Calculations on SnC2O6 (C222) with PBEsol yield a volume of 12 Å³ per atom.

Calculations on Al3As2Sb (P3m1) with LDA yield an electron effective mass of 0.32 electron masses.

With PBE, we obtain for hexagonal potassium bismuthide (P63/mmc) a volume of 46 Å³ per atom. When it is measured, the volume is 45.17 Å³/atom (diffraction).

Calculations on Ca2TiPbO6 (Fm-3m) with WC (remark: without LO-TO splitting) yield a highest zone-center phonon of 845 cm⁻¹.

With PBEsol, we obtain for Y3GaAl4O12 (R3) (using the In3GaAl4O12 cell parameters) an electron effective mass of 0.49 electron masses.

Calculations on CdAl (Fd-3m) with PBEsol yield a mean Fermi velocity of 12.64 10⁵ m/s.

Calculations on Li2Nb4O11 (C2/m) with r²SCAN+rVV10 (remark: doubtful) yield a hole mass (harmonic mean over directions) of 2.354 m_e.

Calculations on Cd4S2SeTe (P3m1) with PBEsol yield a formation energy of -0.5 eV per atom.

Calculations on CdMnSe2 (Cm) (+0.75% strain applied along the [001] axis) with r2SCAN yield a largest spin moment on one atom of 4.229 μB.

With vdW-DF-cx, we obtain for Sr2HfTiO6 (Amm2) (remark: doubtful) a hole mass (harmonic mean over directions) of 1.299 m_e.

Calculations on TiCrO3 (R32) ((0001)-plane biaxial strain: +3%) with PBE yield a largest spin moment on one atom of 2.198 μB, an energy relative to the unstrained cell of 15.52 meV/atom and a mean in-plane stress, positive in tension of 8.165 GPa.

Calculations on SmMn2Si2 (I4/mmm) ((001)-plane biaxial strain: -3%) with PBEsol yield a lowest optical phonon at the zone centre (negative if imaginary) of 160.9 cm⁻¹.

Calculations on fcc tantalum metal with PBEsol yield a density of 16.47 g/cm³, a mean distance to the nearest neighbour of 2.955 Å, a lattice constant a of 4.179 Å and a mean distance from the Ta site to its 12 nearest neighbours of 2.955 Å. Experiment gives Ta (cubic, Im-3m) a density of 16.6 g/cm³.

With MACE-MPA-0 (machine-learned potential), we obtain for Sn4PbGe3 (Pm) a lowest optical phonon at the zone centre (negative if imaginary) of 25.97 cm⁻¹.

Calculations on Mg3CTe (Pm-3m) (+1.6% (001) biaxial strain, out-of-plane dimension fixed) with r2SCAN yield a theoretical band gap of 1.1 eV.

Calculations on Pb2HfNbO6 (P4/mmm) with PBE (remark: doubtful: it includes the strain energy of another functional's geometry) yield a formation energy of -2.2 eV per atom.

Calculations on InScNAs (P3m1) with LDA yield a lowest optical phonon at the zone centre (negative if imaginary) of 85.97 cm⁻¹.

With HSE06, we obtain for zinc difluoride (Fm-3m) (external pressure of 2.5 GPa) a theoretical band gap of 6.0 eV. Experiment gives ZnF2 (P42/mnm) at ambient pressure a band gap of 7.0 eV.

Calculations on sodium lanthanum titanate (I-42m) ((001)-plane biaxial strain: -2.4%) with PBEsol yield a lattice constant a of 5.275 Å, a lattice constant c of 7.938 Å, a density of 5.316 g/cm³, a mean distance to the nearest neighbour of 2.035 Å, a shortest distance from La to its first shell of neighbours of 2.440 Å and a longest distance from La to its first shell of neighbours of 2.638 Å.

Calculations on PtPdSi (F-43m) with PBEsol yield a lowest optical phonon at the zone centre (negative if imaginary) of 181.1 cm⁻¹.

With LDA, we obtain for In5P2Sb3 (Imm2) a volume of 30 Å³ per atom.

With r2SCAN, we obtain for TiNbN2 (C2/m) (remark: doubtful: it includes the strain energy of another functional's geometry) a formation energy of -1.5 eV per atom.

Calculations on CuInGeS4 (I-4) (+2.4% biaxial strain in the (001) plane) with PBE yield a volume of 24 Å³ per atom.

With rev-vdW-DF2, we obtain for AlBN2 (Pmmn) (external pressure of 6 GPa) a lattice constant a of 2.756 Å, a lattice constant b of 4.965 Å, a lattice constant c of 5.061 Å, a density of 3.156 g/cm³, a mean distance to the nearest neighbour of 1.559 Å and a shortest distance from N to its first shell of neighbours of 1.463 Å.